{"compound": "quartz-type BPO₄", "space_group": "P3₁21", "system": "compare: structure", "experiment": "volume = 9.48 Å³/atom (diffraction)", "method": "RPBE", "volume in RPBE [Å³ per atom]": 10.37, "formation energy in RPBE [eV per atom]": -2.070}
{"compound": "Sr₅Fe₂O₉ (strontium iron oxide)", "space_group": "I4/mmm", "method": "DFT (r2SCAN)", "remark": "the magnetic order is undecided", "largest atomic moment [μB]": 3.14, "magnetisation [T]": 0.42, "size of the spin polarisation at Fermi level [%]": 42, "lead of parallel spins over the best other order [meV per magnetic atom]": 0.0}
{"compound": "Y₃CrO₆ (yttrium chromium oxide)", "space_group": "R-3", "method": "r2SCAN+U", "density [g/cm³]": 5.12, "energy above competing phases [meV/atom]": 30}
{"compound": "LiCoPO4", "space_group": "I-42d", "method": "r2SCAN+U", "density [g/cm³]": 4.17, "energy above competing phases [meV/atom]": 85}
{"compound": "LiInGeO4", "space_group": "Pnma", "method": "DFT (r2SCAN)", "volume [Å³/atom]": 12}
{"compound": "Ta-Ni compound TaNi₃", "space_group": "I4/mmm", "experiment": "TaNi3 (Pmmn): volume = 12.34 Å³/atom (diffraction)", "method": "DFT (PBE)", "volume [Å³/atom]": 12}
{"compound": "KAgPdBr₆ (potassium silver palladium bromide)", "space_group": "R3", "method": "DFT (r2SCAN)", "net magnetic moment [μB/atom]": 0.0}
{"compound": "CuAlCl₄ (copper aluminum chloride)", "space_group": "Pc", "method": "r2SCAN+rVV10", "density [g/cm³]": 2.75, "energy above competing phases [meV/atom]": 10, "cohesive energy [eV/atom]": 3.63}